* BaSrHf₂O₆ (No. 123): SevenNet-0 (machine-learned potential) (remark: without LO-TO splitting) highest-frequency Γ mode without LO–TO splitting 748 cm-1
* vanadium(III) oxide bromide, two-dimensional (2D) nanosheet, biaxially strained in plane by +1.5%: r²SCAN+rVV10 magnetic moment per atom 0.67 μ_B/atom
* HfSi₅C₆ (No. 156): DFT (r2SCAN) formation energy from the elements -0.25 eV atom⁻¹
* ordered Si₀.₅Ge₀.₅ (No. 194): DFT (LDA) DOS within ~0.2 eV of E_F 0.347 states/eV per atom, mean Fermi velocity ⟨v_F⟩ 11.70 10⁵ m/s
* pyrochlore La2Ti2O7 (Fd-3m): PET-MAD-S 1.6 (machine-learned potential) V/N 12.9 Å³ per atom; vs experimental value: La2Ti2O7 (P21): volume 12.65 Å³/atom (diffraction)
* PbNiCl₄ (No. 12), under biaxial strain of -4.5% in the (100) plane, other dimensions fixed: rev-vdW-DF2 largest local magnetic moment (spin contribution) 1.423 μB, E_strained − E_unstrained 31.93 meV/atom, average in-plane normal stress (+ tensile, − compressive) -4.834 GPa
* Ru2FeSn (Fm-3m): DFT-PBEsol DOS within ~0.2 eV of E_F 0.595 states/eV per atom, mean Fermi velocity ⟨v_F⟩ 3.596 10⁵ m/s, spin polarization ratio near the Fermi energy 56.80 %, VRH shear modulus G 96.53 GPa, polycrystalline Young's modulus (Hill) 253.3 GPa, c11 320.3 GPa
* KCs₃BrICl₂ (No. 123), [001], [100] shear strain component = +1.5%: DFT (LDA) theoretical E_g (direct) 3.911 eV
* CaGa₂Al₂ (No. 44): MACE-MPA-0 (machine-learned potential) formation energy from the elements -0.30 eV atom⁻¹
* LiAlPtSn (F-43m): DFT-PBEsol c44 33.32 GPa, ν_VRH 0.406, polycrystalline longitudinal sound velocity 3.916 km s⁻¹, polycrystalline transverse sound velocity 1.558 km s⁻¹, Debye temperature from elastic constants 208.6 K
* WNb2VO8 (Pm), +3% uniaxial strain along [100]: DFT (r2SCAN) DOS within ~0.4 eV of E_F 0.367 states/eV per atom, spin polarization ratio near the Fermi energy 30.49 %, largest local magnetic moment (spin contribution) 1.422 μB
* LiC (Immm): DFT-PBE longest Li–X distance (X = first-shell neighbor) 2.567 Å
* ordered Hf₀.₇₅Zr₀.₂₅N (No. 12): PET-OMat-S (machine-learned potential) V/N 11.8 Å³ per atom
* NbCrGe (P-62m): DFT-PBEsol V/N 14.3 Å³ per atom
* Zn₄SSe₂Te (No. 156): SevenNet-0 (machine-learned potential) V/N 24.2 Å³ per atom
* ordered In₀.₅Al₀.₅N (No. 156), uniaxial strain ε = +1.5% along [0001]: HSE06@PBE theoretical E_g (direct) 1.190 eV; vs experimental value: In0.5Al0.5N (alloy, wurtzite, P63mc): optical gap 2.56 eV (film, sputtered on sapphire, degenerate n-type 10^20-10^21 cm-3, Burstein-Moss shifted)
* AgLaTe2 (R-3m): HSE06@PBE theoretical E_g 1.92 eV
* Sr₂SnTiO₆ (No. 25): hybrid DFT (HSE06) theoretical E_g 3.96 eV
* CdInS₂Br (No. 12): PET-OMAD-S (machine-learned potential) VRH shear modulus G 20.19 GPa, polycrystalline Young's modulus (Hill) 51.59 GPa, ν_VRH 0.278, polycrystalline longitudinal sound velocity 3.557 km s⁻¹, polycrystalline transverse sound velocity 1.974 km s⁻¹, Debye temperature from elastic constants 227.6 K
* Sr₂ZrTiO₆ (No. 123), at 15 GPa: DFT (LDA) electron effective mass m* 0.50 m_e
* Tl₂SnGeCl₆ (No. 6): MS2 theoretical E_g 3.09 eV
* ordered Ga₀.₅Al₀.₅N (No. 156): GW (G0W0 from PBE) theoretical E_g (direct) 3.917 eV
* Al₂Pb (No. 139): rev-vdW-DF2 (remark: doubtful: it relaxed to a cell whose proportions differ from the given one's by over 8%) DOS within ~0.2 eV of E_F 0.481 states/eV per atom, mean Fermi velocity ⟨v_F⟩ 11.40 10⁵ m/s, VRH shear modulus G 4.69 GPa, polycrystalline Young's modulus (Hill) 13.58 GPa, c11 46.05 GPa, c12 38.33 GPa
* Ru₅CoSi₂Ge (No. 38): DFT-PBEsol calculated density 9.811 g cm⁻³, ⟨d_NN⟩ 2.332 Å, length of lattice vector a 3.818 Å, unit-cell edge length b 10.50 Å, c 5.854 Å, mean distance between the Ru site and its first-shell neighbors 2.656 Å
* Ca2YV3O8 (P-1): PBE+U formation energy from the elements -2.92 eV atom⁻¹
* ZnTe (F-43m), +1.2% biaxial strain in the (001) plane: PBEsol+D3 electron effective mass m* 0.07 m_e; vs experimental value: unstrained ZnTe (cubic, F-43m): electron mass 0.122 m_e
* alpha-Ga2O3 (R-3c), at 6 GPa: DFT-PBE V/N 9.8 Å³ per atom; vs experimental value: Ga2O3 (C2/m) at ambient pressure: volume 10.44 Å³/atom (273 K, diffraction)
* iron diantimonide (No. 58): PBE+SOC (remark: doubtful) DOS within ~0.2 eV of E_F 0.384 states/eV per atom
* YAlBN3 (P3m1): DFT-PBE harmonic mean of the directional hole effective masses 0.815 m_e
* SnGe (Pmna), +1% biaxial strain in the (001) plane, other dimensions held: DFT (LDA) DOS within ~0.2 eV of E_F 0.113 states/eV per atom
* silicon(IV) oxide (No. 15), uniaxial strain ε = -3% along [010]: non-SCC DFTB (tight binding) V/N 13.3 Å³ per atom; vs experimental value: unstrained SiO2 (C2/c): volume 17.22 Å³/atom (diffraction)
* GeSi₄C₇ (No. 174): GLLB-SC theoretical E_g (direct) 1.050 eV